DFT results

BLYP run on La2TaNb3Ir4 (C222) finished: density of electronic states g(E) within roughly 0.2 eV on either side of the Fermi level = 0.652 states/eV per atom
vdW-DF2 run on Zr2TiSi6 (zirconium titanium silicide) (C222) finished: volume per atom = 17.1 Å³/atom
r²SCAN+D4 run on BeSSe3Zn3 (P3m1) finished: direction-averaged hole mass mh (harmonic mean) = 0.400 mₑ
PET-MAD-S 1.6 (machine-learned potential) run on Na2Ag2Cl3Br (P4/mmm) finished: B0 = 37 GPa
LDA run on PdAuZn (I4mm), +2.25% biaxial strain in the (001) plane finished: density of electronic states g(E) within roughly 0.2 eV on either side of the Fermi level = 0.337 states/eV per atom, Fermi velocity averaged over the Fermi surface = 8.207 10⁵ m/s, E_strained − E_unstrained = 3.039 meV atom⁻¹, average of the two in-plane principal stresses (tension taken as positive) = 1.683 GPa
r²SCAN+D3(BJ)-ATM run on Fr2LuAgBr6 (francium lutetium silver bromide) (Fm-3m) finished: εs = 8.5
r2SCAN run on SrPdCd (P-6m2) finished: volume per atom = 26.5 Å³/atom
LDA (VWN) run on Ru3CuAl2 (P3m1) finished: density of electronic states g(E) within roughly 0.2 eV on either side of the Fermi level = 0.903 states/eV per atom
r2SCAN run on Bi2FGaO4 (C2/m) finished: softest optical mode frequency at q = 0 (negative if unstable) = 37.83 1/cm, mean electronic dielectric constant ε∞ = 5.418, orientationally averaged refractive index in the long-wavelength limit = 2.328
r²SCAN+rVV10 run on barium metatantalate (P4/mmm) finished: volume per atom = 14.0 Å³/atom
PBEsol run on VFe3O6 (vanadium iron oxide) (R3) (remark: not the ground state) finished: polycrystalline longitudinal elastic wave velocity vl = 7.177 km s⁻¹, vt (polycrystal) = 3.523 km s⁻¹, Debye temperature derived from elastic moduli = 549.9 K
PBEsol run on GeSi7C2 (R3m), -3% biaxial strain in the (0001) plane, other dimensions held finished: softest optical mode frequency at q = 0 (negative if unstable) = 59.14 1/cm
PBEsol run on AsBiCaO6Sr (R3) finished: volume per atom = 13.2 Å³/atom
r2SCAN run on MgHgCd2Te4 (magnesium mercury cadmium telluride) (Cm) finished: direction-averaged hole mass mh (harmonic mean) = 0.228 mₑ, ω_max(Γ) of the simulation cell = 248.9 1/cm
PBEsol run on Mo-Mn-V-Pt compound Mo2MnVPt4 (Cmmm), lattice parameters set to Ta2MnVPt4 values finished: softest optical mode frequency at q = 0 (negative if unstable) = 78.08 1/cm
HSE03 run on BiIn2P (R3m), lattice parameters set to In2PSb values finished: calculated band gap Eg = 0.00 eV
PBEsol run on Sc-Zr compound Sc3Zr (Pm-3m) finished: softest optical mode frequency at q = 0 (negative if unstable) = 136.1 1/cm, electron-phonon coupling constant λ = 0.665, electronic mean free path at T = 300 K = 1.889 nm
GW (G0W0@PBE) run on Cs2CdZnF6 (cesium cadmium zinc fluoride) (Fm-3m) finished: calculated band gap Eg = 6.27 eV
r2SCAN run on IrPdNi2Si2 (iridium palladium nickel silicide) (P4mm) finished: unit-cell edge length a = 3.496 Å, unit cell dimension c = 6.054 Å, mass density = 10.60 g/cm³, mean NN distance = 2.325 Å
optB88-vdW run on Ag2GeSeTe3Zn (Cm) finished: calculated band gap Eg = 0.00 eV
mBEEF run on SrMgC2O6 (R-3) finished: effective mass of electrons = 1.47 mₑ
HSEsol+SOC run on Y-Pb compound YPb2 (Cmcm), -0.75% (100) biaxial strain finished: calculated band gap Eg = 0.00 eV
SCAN+rVV10 run on LiCdBiF6 (lithium cadmium bismuth fluoride) (P3) finished: effective mass of electrons = 0.95 mₑ
PBEsol run on LaCuO2 (lanthanum copper oxide) (C2/m) (remark: doubtful: it relaxed to a cell whose proportions differ from the given one's by over 8%) finished: volume per atom = 17.7 Å³/atom; vs lab value: LaCuO2 (R-3m): volume 18.10 Å³/atom (diffraction)